Computed values

formula & space group & method & bulk modulus B [GPa] & experimental value \\
\hline
cubic LiBa$_{4}$B$_{3}$N$_{6}$ & No. 229 & r²SCAN+rVV10 & 71 & - \\
Sc6Al2O & Fm-3m & r²SCAN & 84 & - \\
tetragonal dititanium carbide & No. 141 & r²SCAN & 169 & - \\
hexagonal Ti$_{7}$C$_{6}$Te & No. 194 & GGA-PBEsol & 221 & - \\
tetragonal BaB$_{2}$S & No. 123 & r²SCAN+rVV10 & 70 & - \\
monoclinic MgAl$_{4}$GeN$_{6}$ & No. 4 & r²SCAN & 195 & - \\
Bi2MoO5Cl2 & C2/m & r²SCAN+rVV10 & 44 & - \\
tetragonal CaY$_{2}$C$_{6}$ & No. 139 & r²SCAN & 98 & - \\
monoclinic IrSiS & No. 14 & r²SCAN+rVV10 & 175 & - \\
orthorhombic CaLa$_{3}$Co$_{4}$Al$_{8}$ & No. 63 & r²SCAN & 71 & - \\
CuAl3PN5 & P-421m & r²SCAN & 218 & - \\
cubic YNi$_{3}$Al$_{4}$O$_{12}$ & No. 204 & r²SCAN & 237 & - \\
Sn3Zn7BiLiO16 & #3 & r²SCAN & 149 & - \\
trigonal AgZr$_{6}$C$_{3}$S$_{6}$ & No. 162 & r²SCAN & 71 & - \\
monoclinic Na$_{2}$ScInS$_{4}$ & No. 10 & r²SCAN+rVV10 & 57 & - \\
orthorhombic ordered In$_{0.5}$Ga$_{0.5}$As & No. 26 & r²SCAN & 64 & - \\
hexagonal Ni$_{6}$GeP$_{2}$ & No. 190 & r²SCAN & 202 & - \\
rhombohedral NaSn$_{2}$(PO$_{4}$)$_{3}$ & No. 148 & r²SCAN & 62 & - \\
rhombohedral Ca3SiO5 & R3m & r²SCAN & 109 & - \\
tetragonal LaCuSi & No. 109 & r²SCAN & 86 & - \\
tetragonal Sc$_{4}$AsS$_{3}$ & No. 139 & r²SCAN+rVV10 & 104 & - \\
orthorhombic Cs$_{3}$BiSe$_{4}$ & No. 19 & r²SCAN+rVV10 & 14 & - \\
orthorhombic Sc$_{2}$Nb$_{3}$Si$_{4}$ & No. 63 & r²SCAN & 150 & - \\
FeRuP & P-62m & r²SCAN & 220 & - \\
Mg5Ti3O8 & P-6m2 & r²SCAN & 197 & - \\
tetragonal MgPd$_{2}$In & No. 139 & r²SCAN & 122 & - \\
RbFe(CO3)(SeO3) & R3 & r²SCAN+U+rVV10 & 47 & - \\
AgInSi2O6 & C2/c & r²SCAN & 121 & - \\
ZrCoSi & Pnma & r²SCAN & 165 & - \\
hexagonal TaNbS$_{3}$ & No. 182 & r²SCAN & 106 & - \\
cubic samarium(III) oxide & No. 206 & GGA-PBEsol & 141 & bulk modulus 149 GPa (powder, equation of state) \\
orthorhombic Pd$_{9}$Be$_{7}$Al$_{2}$ & No. 65 & r²SCAN & 179 & - \\